Compound & Space group & System & Functional & Formation energy [eV per atom] & experimental value \\
\hline
monoclinic ordered Hf$_{0.5}$Zr$_{0.5}$O$_{2}$ & Pc & - & DFT-r2SCAN & -3.75 & - \\
La2GaSi2 & Immm & - & DFT-r2SCAN & -0.63 & - \\
orthorhombic AlNTi$_{3}$ & Cmcm & - & DFT-r2SCAN & -1.09 & - \\
orthorhombic Ga$_{4}$LuYb & Pmma & - & DFT-r2SCAN & -0.63 & - \\
hexagonal Ge$_{4}$K$_{2}$O$_{9}$ & P6$_{3}$/m & - & DFT-r2SCAN & -1.91 & - \\
orthorhombic CdSb$_{2}$Sr$_{2}$ & Cmc2$_{1}$ & - & DFT-HSE06 & -0.98 & - \\
LuBr3 & R-3 & - & DFT-PBE & -1.85 & - \\
tetragonal Br$_{6}$SeTl$_{2}$ & I4/m & - & r2SCAN+rVV10 & -0.56 & - \\
orthorhombic CaGaNi$_{5}$Si$_{2}$ & Cmcm & - & DFT-r2SCAN & -0.52 & - \\
monoclinic Cl$_{2}$PtTe & C2/m & - & rev-vdW-DF2 & -0.50 & - \\
monoclinic H$_{2}$O$_{4}$S & P2$_{1}$/c & - & r2SCAN+D4 & -1.22 & H2O4S (phase not stated): formation enthalpy = -193.1 kcal/mol (from rhombic sulfur and gaseous elements) \\
rhombohedral BPtTe$_{3}$ & R-3 & - & HSE06+D3 & -0.26 & - \\
monoclinic BBaBiO$_{4}$ & C2/m & - & DFT-r2SCAN & -2.32 & - \\
GaPO4 & C2 & - & DFT-r2SCAN & -2.28 & GaPO4 (trigonal, P3121): formation enthalpy = -1413 kJ/mol \\
orthorhombic EuHfO$_{6}$P & Fmm2 & - & DFT-r2SCAN & -3.05 & - \\
tetragonal Cr$_{2}$O$_{6}$Ti & P4$_{2}$/mnm & - & DFT-PBE & -2.23 & - \\
hexagonal AgMg$_{5}$ & P-62m & no spin & DFT-r2SCAN & -0.05 & - \\
Sr2AsF & Cmcm & - & DFT-r2SCAN & -2.34 & - \\
orthorhombic Rb$_{3}$(OH)$_{3}$·2H$_{2}$O & Imm2 & - & r2SCAN+rVV10 & -1.31 & - \\
cubic Mn$_{2}$NNa$_{2}$O$_{9}$P$_{3}$ & P2$_{1}$3 & - & r2SCAN+rVV10 & -2.24 & - \\
trigonal KNaO$_{3}$Si & P31m & - & DFT-r2SCAN & -2.43 & - \\
orthorhombic ISbSe & Pnma & - & r2SCAN+D4 & -0.36 & formation enthalpy = -77.31 kJ/mol (powder, 298 K, electromotive force) \\
rhombohedral LaNiO$_{3}$ & R-3c & - & r2SCAN+U & -2.48 & - \\
CsRbAl₂Ti₂O₈ & P-4 & - & DFT-r2SCAN & -3.05 & - \\